First-principles data

formula & space group & system & method & remark & result & expt. \\
\hline
BeZnSnPbBi4 & I-4, tetragonal & - & DFT-HSE06 & - & ΔHf 0.12 eV atom⁻¹ & - \\
Sr2SnO4 & Cmce & -1% biaxial strain in the (100) plane & DFT-r2SCAN & without LO-TO splitting & highest-frequency Γ mode without LO–TO splitting 775 cm^-1 & - \\
FeAuF6 & R-3, rhombohedral & (10-10) plane strained biaxially by -0.8% & r²SCAN+rVV10 & - & average volume per atom 12.7 Å³/atom & - \\
TiSiC2 & P-4m2, tetragonal & - & PET-MAD-S 1.6 (machine-learned potential) & - & average volume per atom 11.7 Å³/atom & - \\
ZrPd3Au2 & Cmmm, orthorhombic & (001) plane strained biaxially by +1% & DFT-r2SCAN & - & wavenumber of the lowest-lying optical phonon at the Brillouin zone centre (negative if imaginary) 75.81 cm^-1 & - \\
BaAg2S2 & I41/amd, tetragonal & - & DFT-PBEsol & without LO-TO splitting & highest-frequency Γ mode without LO–TO splitting 344 cm^-1 & - \\
CaLaAsS & R3m, rhombohedral & - & r²SCAN+D3(BJ) & without LO-TO splitting & highest-frequency Γ mode without LO–TO splitting 223 cm^-1 & - \\
Hg3Zn4S7 & I-4m2, tetragonal & - & PET-OMAD-S (machine-learned potential) & - & wavenumber of the lowest-lying optical phonon at the Brillouin zone centre (negative if imaginary) 25.88 cm^-1; κl,avg (300 K) 3.248 W/(m·K); 300 K lattice thermal conductivity (LTC) transverse to the c axis 4.062 W/(m·K); lattice thermal conductivity (κxx + κyy + κzz)/3 at 300 K with one isotope per element 3.318 W/(m·K) & - \\
B2 PdCu & - & - & DFT-PBEsol & - & average volume per atom 13.0 Å³/atom & volume = 13.34 Å³/atom (diffraction) \\
In (indium) & Pm-3n, cubic & - & PET-OMat-S (machine-learned potential) & - & average volume per atom 28.2 Å³/atom & In (I4/mmm): volume = 26.02 Å³/atom (diffraction) \\
Al3P2As & P-4m2, tetragonal & - & DFT-PBEsol & - & reciprocal of the direction-averaged inverse hole effective mass 0.323 m_e; GH 43.55 GPa; isotropic Young's modulus in the Voigt–Reuss–Hill (VRH) scheme 111.0 GPa; elastic stiffness constant C11 148.8 GPa; elastic stiffness constant C12 34.94 GPa & - \\
MnRuP4 & P2/m & - & DFT-HSE06 & - & average volume per atom 13.7 Å³/atom & - \\
CuHg2ScTe4 & Cm, monoclinic & - & DFT-HSE06 & - & ΔHf -0.54 eV atom⁻¹ & - \\
Si7C & Amm2, orthorhombic & (010) plane strained biaxially by -3% & MACE-MPA-0 (machine-learned potential) & - & E_strained − E_unstrained 14.76 meV per atom; mean in-plane stress (negative in compression) -4.383 GPa & - \\
Au5Ag & Cmmm & - & DFT-PBEsol & - & D(E) averaged from about 0.2 eV below to about 0.2 eV above EF 0.279 states/eV per atom & - \\
AuAsO2 & P21/m, monoclinic & (001) plane strained biaxially by -0.8% & DFT-r2SCAN & - & average volume per atom 15.6 Å³/atom & - \\
SnGeO2 & P4mm, tetragonal & (001) plane strained biaxially by -1.5% & rVV10 & - & average volume per atom 16.5 Å³/atom & - \\
ZnAlPS & R3m, rhombohedral & - & CAM-B3LYP & - & calculated smallest valence-to-conduction band gap at the same k-point 5.921 eV & - \\
ReWSe3Te & P3m1 & - & rVV10 & - & average volume per atom 22.3 Å³/atom & - \\
Hg2Zn3S3Te2 & R3m, rhombohedral & - & DFT-r2SCAN & - & density ρ 6.177 g/cm^3; mean nearest-neighbour distance 2.452 angstrom; lattice parameter a 4.139 angstrom; cell length c 51.57 angstrom; average nearest-neighbor distance at the 4-coordinate Hg site 2.665 angstrom & - \\
In3Al3P2Sb4 & P3m1, trigonal & - & DFT-r2SCAN & without LO-TO splitting & highest-frequency Γ mode without LO–TO splitting 416 cm^-1 & - \\
La2GaSn2Ge & P-6m2, hexagonal & - & PET-OMat-S (machine-learned potential) & - & wavenumber of the lowest-lying optical phonon at the Brillouin zone centre (negative if imaginary) -45.10 cm^-1 & - \\
Sr3Al2O6 (tristrontium aluminate) & I4/mmm, tetragonal & - & rigid-ion Morse (force field) & - & average volume per atom 13.1 Å³/atom & - \\
wurtzite ZnO & P63mc & -1% uniaxial strain along [11-20] & DFT-HSE06 & - & average volume per atom 11.9 Å³/atom & unstrained ZnO (P63mc): volume = 11.90 Å³/atom (298 K, diffraction) \\